Computed values

We ran HSE06 on PdNi8CuSn2 (space group P3m1) and found that its computed VBM–CBM gap is 0.0 eV.

We ran MACE-MPA-0 (machine-learned potential) on WC-type VC and found that its average volume per atom is 9 Å³ per atom. When VC (Fm-3m) is measured, the volume is 9.14 Å³/atom (diffraction).

When CaRu2BGe2 (space group P4/mmm, no. 123) is calculated with PBEsol, the elastic constant C33 is 247.0 GPa, the elastic constant C44 is 53.04 GPa, the Poisson's ratio (Voigt–Reuss–Hill average) is 0.257, the v_L (polycrystal) is 6.089 km s⁻¹, the polycrystalline shear wave velocity is 3.482 km s⁻¹ and the θ_D from elastic constants is 461.6 K.

When anatase TiO2 (-1.5% uniaxial strain along [100]) is calculated with optB88-vdW, the computed direct band gap is 2.389 eV. As measured, unstrained TiO2 (anatase, I41/amd) has a smallest direct gap of 3.98 eV (experiment quoted from earlier work).

We ran r2SCAN on Sc2Te3 (space group Fddd, no. 70) (+1% biaxial strain in the (100) plane) and found that its E(ε) − E(0) is 1.407 meV/atom and its direction-averaged in-plane stress σ_ip (positive for tension) is 0.776 GPa.

We ran r2SCAN on Ti5Ru6 (space group Immm, no. 71) (-2% biaxial strain in the (100) plane) and found that its average volume per atom is 15 Å³ per atom.

We ran BEEF-vdW on ordered In0.25Ga0.75As0.25Sb0.75 (space group Amm2, no. 38) and found that its formation energy from the elements is -0.2 eV/atom.

We ran PBEsol on Ba2MnMoO6 (space group P4/mmm) (remark: doubtful) and found that its spin polarization around the Fermi energy is -7.21 %.